Simulation summary

Compound, Space group, System, observed, Method, Cell volume per atom [Å^3/atom]
Co₂NiSi₆, "I4/mmm, #139", +1.2% equibiaxial strain in (001), -, PET-OMat-S (machine-learned potential), 13
ordered LiTa₀.₅Nb₀.₅O₃, "Fm-3m, #225", -, -, MACE-MPA-0 (machine-learned potential), 13
DyFeSi₂, "Immm, #71", -, -, DFT-PBE, 16
RuCo₃Si₈, "C2/m, #12", at 20 GPa, -, DFT-PBE, 12
ordered In₀.₅Ga₀.₅N, "P3m1, #156", +0.5% equibiaxial strain in (10-10), -, PET-MAD-S 1.6 (machine-learned potential), 14
ordered Mg₀.₅Zn₀.₅SiAs₂, "I-4, #82", under uniaxial strain of -1.2% in the [110] direction, -, DFT-PBEsol, 22
ordered Ti₀.₅Hf₀.₅SnO₄, "P-1, #2", -, -, MACE-MPA-0 (machine-learned potential), 12
bismuth scandium oxide (BiScO₃), "R3c, #161", -, BiScO3 (C2): volume 13.73 Å³/atom (diffraction), DFT-PBEsol, 14